DFT results

We ran G0W0 from r2SCAN on NbH₃As₂O₉ (space group Cc, monoclinic) (start: r²SCAN) and found that its least direct gap by G0W0 from r2SCAN is 6.11 eV and its excess of the least direct gap over the band gap by G0W0 from r2SCAN is 0.00 eV.
When NaInO₂ (space group Fd-3m, cubic) (start: r²SCAN) is calculated with G0W0 from r2SCAN, the least direct gap by G0W0 from r2SCAN is 4.25 eV and the excess of the least direct gap over the band gap by G0W0 from r2SCAN is 0.04 eV. Experiment gives NaInO2 (R-3m) a band gap of 3.9 eV (powder).
When InS (space group C2/m, monoclinic) (start: r²SCAN) is calculated with G0W0 from r2SCAN, the least direct gap by G0W0 from r2SCAN is 2.28 eV and the excess of the least direct gap over the band gap by G0W0 from r2SCAN is 0.70 eV. Measurements on InS (orthorhombic, Pnnm) find a smallest direct gap of 2.58 eV (single crystal, 10 K, optical absorption).
When CsTlTi2O5 (space group Cm) (start: r²SCAN) is calculated with G0W0 from r2SCAN, the least direct gap by G0W0 from r2SCAN is 4.74 eV and the excess of the least direct gap over the band gap by G0W0 from r2SCAN is 0.00 eV.
We ran G0W0 from r2SCAN on CdCN2 (space group R3m) and found that its least direct gap by G0W0 from r2SCAN is 4.14 eV and its excess of the least direct gap over the band gap by G0W0 from r2SCAN is 0.45 eV.
When LaCdAsO (space group P4/nmm) (start: r²SCAN) is calculated with G0W0 from r2SCAN, the least direct gap by G0W0 from r2SCAN is 2.01 eV and the excess of the least direct gap over the band gap by G0W0 from r2SCAN is 0.00 eV.
We ran G0W0 from r2SCAN on 2H-MoTe₂ (space group P6₃/mmc, hexagonal) (start: r²SCAN) and found that its least direct gap by G0W0 from r2SCAN is 1.31 eV and its excess of the least direct gap over the band gap by G0W0 from r2SCAN is 0.32 eV. Experimentally, it has a smallest direct gap of 1.06 eV (spectroscopic ellipsometry).